Task: estimate the PET-MAD-S 1.6 (machine-learned potential) result for MgZn2WN4 (space group #121).
Answer: E_f -0.66 eV atom⁻¹

Task: estimate the PET-OMAD-S (machine-learned potential) result for NaGaSi (space group #129) (remark: without LO-TO splitting).
Answer: maximum zone-center phonon frequency (no LO-TO splitting) 292 cm^-1

Q: What does PET-OMAD-S+D3(BJ) (machine-learned potential) give for AgHg2GaTe4 (space group #121) (+2.4% biaxial strain in (001), no Poisson relaxation)?
A: The E(ε) − E(0) is 10.81 meV/atom and the average of the two in-plane principal stresses (tension taken as positive) is 2.215 GPa.

Q: What does WC give for AgAuIn2 (space group #164) (fixed PdAuIn2 cell)?
A: The near-Fermi-level density of states (DOS, window half-width ≈ 0.2 eV) is 0.401 states/eV per atom and the average Fermi velocity is 10.57 10⁵ m/s.

Q: What does DFT-PBEsol give for Y2ZrScP2 (space group #71)?
A: The volume is 20.1 Å³ per atom.

Q: What does DFT-HSE06 give for ordered Mg0.5Hg0.25Zn0.25Se (space group #121)?
A: The volume is 26.2 Å³ per atom.

Q: What does DFT-PBEsol give for ordered Mg0.25Cd0.25Zn0.5S (space group #111) (under biaxial strain of -2% in the (001) plane)?
A: The E(ε) − E(0) is 3.836 meV/atom and the average of the two in-plane principal stresses (tension taken as positive) is -1.471 GPa.

Q: What does B3PW91 give for B2PN (space group #115)?
A: The calculated E_g is 1.94 eV.

Q: What does SOGGA11 give for PtNiCuAl3 (space group #156)?
A: The E_f is -0.66 eV atom⁻¹.

Task: estimate the DFT (LDA) result for GaAl2BP4 (space group #156) (remark: without LO-TO splitting).
Answer: maximum zone-center phonon frequency (no LO-TO splitting) 702 cm^-1

Q: What does DFT-PBEsol give for Al5P2AsSb2 (space group R3m)?
A: The volume is 24.2 Å³ per atom.

Task: estimate the DFT-PBEsol result for rutile SnO2 (space group #136) (under biaxial strain of -2% in the (110) plane) (remark: without LO-TO splitting).
Answer: maximum zone-center phonon frequency (no LO-TO splitting) 780 cm^-1
When unstrained SnO2 (rutile, P42/mnm) is measured, the highest zone-centre phonon is 779.2 cm⁻¹ (powder, Raman).

Q: What does DFT-PBEsol give for CaZn2SiGe (space group #63) (remark: doubtful: it relaxed to a cell whose proportions differ from the given one's by over 8%)?
A: The near-Fermi-level density of states (DOS, window half-width ≈ 0.4 eV) is 0.256 states/eV per atom, the max. Γ phonon freq. (computed cell) is 378.6 cm^-1 and the mixing energy relative to CaZn2Si2 and CaZn2Ge2 in the I4/mmm structure is 1.752 meV/atom.

Task: estimate the DFT-r2SCAN result for YLi5F8 (space group #119).
Answer: E_f -3.48 eV atom⁻¹

Task: estimate the DFT-HSE06 result for Ti3NbCN3 (space group #25).
Answer: near-Fermi-level density of states (DOS, window half-width ≈ 0.2 eV) 0.307 states/eV per atom

Q: What does DFT-PBEsol give for La2SnSe (space group #166) (remark: doubtful)?
A: The ρ_ph(300 K) in the ab plane is 64.75 μΩ cm, the phonon-limited electrical resistivity ρ_c at 300 K is 114.0 μΩ cm, the dimensionless electron–phonon coupling λ_el-ph is 0.293 and the electron mean free path at 300 K is 6.777 nm.